Within HISS+SOC, Pb2CdI6 (#162) (under 3 GPa) is found to have a computed direct gap Eg,dir of 2.396 eV.

RbLiCd3O4 (Cm) (+0.5% uniaxial strain along [010]) was studied in DD-r²SCANH, where its computed direct gap Eg,dir equals 2.872 eV.

rhombohedral KNbO3 (R3m) (+1% biaxial strain in the (10-10) plane) was studied in RS-DDH, where its computed direct gap Eg,dir equals 4.770 eV.

Within PBEsol, LaYTa2O8 (#3) is found to have a computed direct gap Eg,dir of 4.176 eV.

Pb5Hg2S6Se (#44) (keeping the Cd5Hg2S6Se lattice) was studied in HSE06, where its computed direct gap Eg,dir equals 0.733 eV.

xenon difluoride (#139) (under 4 GPa) was studied in DSH+SOC, where its computed direct gap Eg,dir equals 5.914 eV.

fluorite-type barium bromide was studied in LDA, where its computed direct gap Eg,dir equals 4.465 eV.

GaAl2N3 (#164) (-1% axial strain in the [11-20] direction) was studied in HSE06, where its computed direct gap Eg,dir equals 5.575 eV. When GaAl2N3 (alloy, P63mc) is measured, the band gap is 4.87 eV (film, optical transmittance and reflectance).

ordered Sn0.2Si0.4Ge0.4 (#8) (under 1.5 GPa) was studied in HSE06 (remark: doubtful: the k-points may have missed a band edge, or a crossing of bands), where its computed direct gap Eg,dir equals 1.057 eV.

CsKSe (#129) was studied in r²SCAN+D3(BJ), where its computed direct gap Eg,dir equals 2.528 eV.

GeAsSe (#52) was studied in rVV10, where its computed direct gap Eg,dir equals 1.074 eV.

Within GW (G₀W₀@r²SCAN), Cu2AlBSe4 (I-4) is found to have a computed direct gap Eg,dir of 2.278 eV.